{"compound": "SmRbGeSe4", "space_group": "#19", "method": "r2SCAN", "electronic permittivity by r2SCAN": 5.56}
{"compound": "tetraphosphorus nonaoxide", "space_group": "#167", "method": "r2SCAN+rVV10", "density [g/cm³]": 2.79, "energy above competing phases [meV/atom]": 48, "cohesive energy [eV/atom]": 5.11}
{"compound": "titanium zinc oxide (Ti3ZnO)", "space_group": "#63", "method": "r2SCAN+rVV10", "formation energy [eV/atom]": -1.33}
{"compound": "barium monosilicide", "space_group": "#63", "method": "r2SCAN", "volume [Å³/atom]": 31.6, "experimental value": "volume = 30.97 Å³/atom (diffraction)"}
{"compound": "Y5AsSe4", "space_group": "#71", "method": "a learned potential, at 300 K with vibrations, on a structure that the potential relaxed and DFT didn't", "volume at 300 K with vibrations by a learned potential [Å³ per atom]": 23.60}
{"compound": "V-Ga compound V7Ga", "space_group": "#229", "method": "r2SCAN", "largest atomic moment [μB]": 1.23, "magnetisation [T]": 0.00, "size of the spin polarisation at Fermi level [%]": 0.00, "lead of parallel spins over the best other order [meV per magnetic atom]": -28.4}
{"compound": "epsilon-dititanium nitride", "space_group": "#136", "method": "PBEsol", "shear modulus [GPa]": 128, "Young's modulus [GPa]": 321}
{"compound": "Sc2MgGe2", "space_group": "P4/mbm", "method": "r2SCAN", "shear modulus [GPa]": 67, "Young's modulus [GPa]": 160}
{"compound": "titanium gallium silicide (TiGaSi)", "space_group": "#63", "method": "r2SCAN", "remark": "with most of the surface rearranged", "elongation of the equilibrium shape": 1.13, "flatness of the equilibrium shape": 1.129, "mean surface energy of the equilibrium shape [J/m²]": 1.51, "formation energy of a 5 nm particle [eV per atom]": -0.330, "sphericity of the equilibrium shape": 0.94}
{"compound": "Ti-In-Bi compound Ti6InBi", "space_group": "#38", "method": "r2SCAN", "bulk modulus [GPa]": 96}
{"compound": "thulium copper antimonide (Tm3Cu3Sb4)", "space_group": "#220", "method": "HSE06", "remark": "4f levels left out", "computed band gap [eV]": 0.68}
{"compound": "palladium carbide (Pd8C)", "space_group": "#225", "method": "r2SCAN", "density [g/cm³]": 11.22, "cohesive energy [eV/atom]": 4.43, "states at Fermi level [per eV per atom]": 0.613}
{"compound": "Hf2Sm2O7 pyrochlore", "method": "r2SCAN", "formation energy [eV/atom]": -3.85}
{"compound": "Heusler InZrAu2", "system": "(111) face", "method": "r2SCAN+rVV10", "work function [eV]": 4.70}
{"compound": "praseodymium beryllium antimonide (Pr2BeSb4)", "space_group": "#115", "system": "elements: metals", "method": "r2SCAN", "energy of the cheapest swap of two unlike atoms [eV]": 2.57}
{"compound": "BABF", "space_group": "#190", "method": "r2SCAN", "bulk modulus [GPa]": 79}